{"formula": "hafnium titanate", "sg": "P2/c, monoclinic", "observed": "HfTiO4 (orthorhombic alpha-PbO2 type, disordered, Pbcn): formation enthalpy = -2034 kJ/mol, or -3.513 eV/atom (powder, 298 K, oxide-melt solution calorimetry with tabulated oxide enthalpies)", "xc": "r²SCAN", "E_f [eV/atom]": -3.53}